[PET-OMat-S (machine-learned potential)] ZrHf4N5 [I4/mmm]: bulk modulus = 252 GPa
[PET-OMat-S (machine-learned potential)] MgPt2In3 [#160]: formation energy = -0.55 eV per atom
[PBE0@PBE] cadmium fluoride (CdF2), sheet: ionization potential = 10.78 eV
[GFN1-xTB (tight binding)] Ga5AlP5As [#8]: lowest optical phonon at the zone centre (negative if imaginary) = 52.66 cm⁻¹
[PBE+U] cubic strontium titanate, lattice parameters set to BaTiO3 values: mean electron effective mass = 0.71 electron masses [observed: SrTiO3 (Pm-3m): electron mass = 1.5 mₑ (a cyclotron mass, at a low temperature, by quantum oscillations, on electron-doped single crystals)]
[PBEsol+D3(BJ)] tin monoxide (SnO) [#31], uniaxially strained by +0.5% along [001] (remark: doubtful: it relaxed to a cell whose proportions differ from the given one's by over 8%): energy relative to the unstrained cell = 0.058 meV/atom, uniaxial stress, positive in tension = 0.194 GPa
[HSE06@PBE] SnGeTe2, sheet: ionization potential = 4.65 eV
[PET-OMAD-S+D3(BJ) (machine-learned potential)] ordered Hg0.5Zn0.5S [#156]: lowest optical phonon at the zone centre (negative if imaginary) = 16.10 cm⁻¹
[DFT-PBEsol] NbMoTiVSi4 [#25], (010)-plane biaxial strain: +2.4%: lattice constant a = 3.159 Å, lattice constant b = 7.674 Å, lattice constant c = 4.868 Å, density = 5.628 g/cm³, mean distance to the nearest neighbour = 2.548 Å, shortest distance from Si to its first shell of neighbours = 2.504 Å
[DFT-PBE] indium suboxide (In2O) [#224]: mean distance to the nearest neighbour = 2.225 Å, lattice constant a = 5.139 Å, mean distance from the In site to its 2 nearest neighbours = 2.225 Å
[DFT-r2SCAN] K2NiF4-type Sr2ZrO4, (001)-plane biaxial strain: -3%: strain normal to the (001) plane = 1.940 %
[SevenNet-0 (machine-learned potential)] K2VNbO6 [#123] (remark: without LO-TO splitting): highest zone-center phonon frequency = 789 cm⁻¹